DFT results

r2SCAN+rVV10 gives FrRb₃At₄ [Cmmm, #65] a formation enthalpy of -1.50 eV per atom.
hybrid DFT (HSE06) predicts that NaCeTeS [R3m, #160] has a calculated band gap of 2.25 eV.
r2SCAN+rVV10 gives CsBiZn2Br8 [R-3] a valence-band hole effective mass within the ab plane of 4.4 m0 and an effective hole mass along the crystallographic c axis of 45 m0.
r2SCAN+U predicts that Na₂Fe(SO₄)F₃ [P2₁/m, #11] has a bulk modulus K of 35 GPa.
r2SCAN+rVV10 predicts that Tl₂TeOF₄ [Cmcm, #63] has an in-plane effective electron mass m*e,∥ of 0.42 m0, an electron DOS effective mass of 0.68 m0, an effective density of states in the conduction band at 300 K of 1.4e+19 per cm³, an energy separation to the next conduction band of 0.16 eV, a hole eff. mass of 1.6 m0 and an intralayer hole effective mass of 1.1 m0.
DFT (r2SCAN) predicts that Ni₆In₂C [P4/mmm, #123] has a bulk modulus K of 177 GPa.
DFT (r2SCAN) predicts that Ca₂NiRh₂ [Immm, #71] has a bulk modulus K of 90 GPa.
r2SCAN+U+rVV10 predicts that CaPbMnCl₆ [P3̄1c, #163] has a distance to the convex hull of 30 meV per atom, a density of 3.52 g cm⁻³ and a formation energy with SOC of -1.853 eV per atom.
r2SCAN+rVV10 gives C₁₆H₂₂N₂ [P1̄, #2] an electron m* at 13° relative to [110] of 2.7 m0, an electron m* at 23° relative to [11̄0] of 5.5 m0 and a me* (13° from c*) of 24 m0.
r2SCAN shifted to the HSE06 gap predicts that CsKPuF6 [P-31c] has a refractive index extrapolated to infinite wavelength of 1.40, an ε∞ of 1.95, a real part of the complex refractive index at 589 nm of 1.41, an optical anisotropy Δn in the long-wavelength limit of 0.027, a birefringence Δn at 589 nm of 0.029 and an Abbe number Vd of 79.
DFT (r2SCAN) gives Ac2TlIn [Fm-3m] a bare Drude plasma energy of 4.06 eV, a lowest plasmon energy of 10.45 eV, a quasi-static Q_LSPR (−ε1/ε2) at 633 nm of 0.61, a solar absorptance of an opaque sample of 35 %, a visible transmittance T_vis at a film thickness of 10 nm of 24 % and an average interband ε₂ between 800 and 2500 nm of 41.
In experiments on PtGa (P213), the formation enthalpy is -114.6 kJ/mol (298 K, direct synthesis calorimetry). DFT (r2SCAN) gives PtGa [P213] a formation enthalpy of -0.68 eV per atom.
r2SCAN+U+rVV10 gives KCdVCl6 [Cc] a net spin moment of 0.00 μ_B/atom.
DFT (r2SCAN) predicts that La₂Pt₄AgZn₃ [P4̄m2, #115] has a calculated band gap of 0.00 eV.
DFT (r2SCAN) predicts that TlPaF6 [R-3m] has a distance to the convex hull of 62 meV per atom, an energy of cohesion of 5.24 eV per atom, a density of 6.10 g cm⁻³ and a formation energy with SOC of -3.518 eV per atom.
r2SCAN+U+rVV10 predicts that Ca₅MnBr₁₂ [C2/m, #12] has a Mn–Br nearest-neighbor distance of 2.73 Å and a Ca–Br nearest-neighbor distance of 2.88 Å.
r2SCAN+rVV10 predicts that Sr2LaGaO [P4/mmm] has an abs. cross section per particle volume (small sphere in water, 400–700 nm) of 23 μm²/μm³ and an abs. cross section per particle volume (small sphere in water, 700–1350 nm) of 5.7 μm²/μm³.
DFT (r2SCAN) predicts that LaCo₂GaN [Cmcm, #63] has a mean Bader charge on lanthanum atoms of 1.65 e, a mean Bader charge on cobalt atoms of 0.02 e, a mean Bader charge on gallium atoms of -0.22 e and a mean Bader charge on nitrogen atoms of -1.46 e.
DFT (r2SCAN) predicts that MgZr6Zn [P4/mmm] has a DOS at the Fermi level of 0.81 per eV per atom.
DFT (r2SCAN) gives Zr₂CrCoIr₂Al₂ [P4̄m2, #115] a wavelength at the reflectance minimum of 600 nm and a dip reflectance of 45 %.
hybrid DFT (HSE06) predicts that Ca₂CeCl₈ [C2/m, #12] has a calculated band gap of 2.25 eV.
r2SCAN+U+rVV10 predicts that ScCrI6 [P-31m] has an energy separation to the next valence band of the same spin of 0.08 eV.
r2SCAN+rVV10 gives the 119Sn Mössbauer spectrum of K₂Na₂Sn₃S₈ [C2/c, #15] a site-averaged isomer shift δIS (CaSnO₃ or SnO₂ reference) of 1.23 mm/s.
DFT (r2SCAN) predicts that ordered Hf₀.₅Ti₀.₅W₇ [Cmmm, #65] has a free-carrier plasma frequency of 5.58 eV, a square root of the mean-square Fermi velocity of 7.14 ×10⁵ m/s, a bulk resistivity × electron mean free path of 12.3 ×10⁻¹⁶ Ω m², a plasma frequency along the direction where it is lowest of 5.44 eV, a ħω_p (max) of 5.78 eV and an electrical resistivity times electron mean free path (ρ·λ) for transport along the best axis of 11.6 ×10⁻¹⁶ Ω m².
DFT (r2SCAN) predicts that Zr₄CoNiAs₂ [Pm, #6] has a Zr 4d electron count per atom (filled states) of 3.1, an occupied Zr 4d band centre relative to EF of -2.11 eV, a Co 3d electron count per atom (filled states) of 7.8, an occupied Co 3d band centre relative to EF of -2.09 eV, a Ni 3d electron count per atom (filled states) of 8.8 and an occupied Ni 3d band centre relative to EF of -2.28 eV.
hybrid DFT (HSE06) predicts that Ag₂Sn₃Se₆ [C2/m, #12] has a calculated fundamental gap including spin–orbit effects of 0.00 eV.
DFT (r2SCAN) gives Ca₃Cu₅Ga₆ [Pmmn, #59] a DOS at the Fermi level of 0.36 per eV per atom.
r2SCAN+rVV10 predicts that ordered Mg₀.₅Cd₀.₅Te₀.₅Se₀.₅ [I2₁2₁2₁, #24] has an electron DOS effective mass of 0.18 m0, an effective density of states in the conduction band at 300 K of 1.9e+18 per cm³, an energy separation to the next conduction band of 1.50 eV, a hole eff. mass of 0.73 m0, a hole density-of-states effective mass of 1.8 m0 and an effective density of states for holes at T = 300 K of 6.2e+19 per cm³.
DFT (r2SCAN) predicts that ErNi₃Al₉ [R32, #155] has an average interband ε₂ between 800 and 2500 nm of 18.
DFT (r2SCAN) gives Sc₈Ru₂Sn [Imm2, #44] a DOS at the Fermi level of 0.53 per eV per atom.
DFT (r2SCAN) predicts that Au₅CdAl₂ [Immm, #71] has an Au 5d electron count per atom (filled states) of 9.7, an occupied Au 5d band centre relative to EF of -5.07 eV, a Cd 4d electron count per atom (filled states) of 10, an occupied Cd 4d band centre relative to EF of -9.32 eV, an Al 3p electron count per atom (filled states) of 2.3 and an occupied Al 3p band centre relative to EF of -4.13 eV.
DFT (r2SCAN) gives Ca₂TiIr₄Si₃ [P4̄m2, #115] an average interband ε₂ between 800 and 2500 nm of 24.